Measurements on unstrained C (Fd-3m) find a volume of 5.67 Å³/atom (293 K, diffraction). When carbon (C) (Fd-3m, No. 227) (-1% biaxial strain in the (001) plane) is calculated with PBE+D3(BJ), the average volume per atom is 5.6 Å3/atom.
In experiments on HfIr3 (Pm-3m), the volume is 15.23 Å³/atom (diffraction). We ran r²SCAN on L12 HfIr3 and found that its average volume per atom is 15.3 Å3/atom.
When Cs2AgSbCl6 (Fm-3m) is measured, the volume is 30.32 Å³/atom (213 K, diffraction). When Cs2AgSbCl6 double perovskite (Fm-3m) is calculated with PET-OMat-S (machine-learned potential), the average volume per atom is 31.8 Å3/atom.
When chalcopyrite lithium indium ditelluride is calculated with LDA, the average volume per atom is 31.0 Å3/atom.
When SiC (F-43m) is measured, the volume is 10.35 Å³/atom (diffraction). We ran r²SCAN on 3C-SiC (F-43m) and found that its average volume per atom is 10.3 Å3/atom.
When SiSn (P-6m2, No. 187) (-0.8% biaxial strain in the (0001) plane) is calculated with PBE+D3(BJ), the average volume per atom is 26.9 Å3/atom.
In experiments on LiI (Fm-3m), the volume is 27.00 Å³/atom (diffraction). We ran PET-OMAD-S (machine-learned potential) on zinc-blende lithium iodide and found that its average volume per atom is 31.7 Å3/atom.
When zinc-blende beryllium telluride (+2.4% biaxial strain in the (110) plane) is calculated with GFN1-xTB (tight binding), the average volume per atom is 22.2 Å3/atom.
When AuAg2Sn intermetallic (P-6m2, No. 187) is calculated with PBEsol, the average volume per atom is 18.8 Å3/atom.
When La2O2S (P-3m1) is measured, the volume is 19.70 Å³/atom (diffraction). When hexagonal La2O2S (P-3m1) is calculated with PET-OMAD-S (machine-learned potential), the average volume per atom is 19.6 Å3/atom.
When HfNbC2 (P-3m1) is calculated with MACE-MPA-0 (machine-learned potential), the average volume per atom is 12.5 Å3/atom.
In experiments on PdTe2 (P-3m1) at ambient pressure, the volume is 23.90 Å³/atom (113 K, diffraction). When 1T-palladium ditelluride (at 2 GPa) is calculated with PBE, the average volume per atom is 24.5 Å3/atom.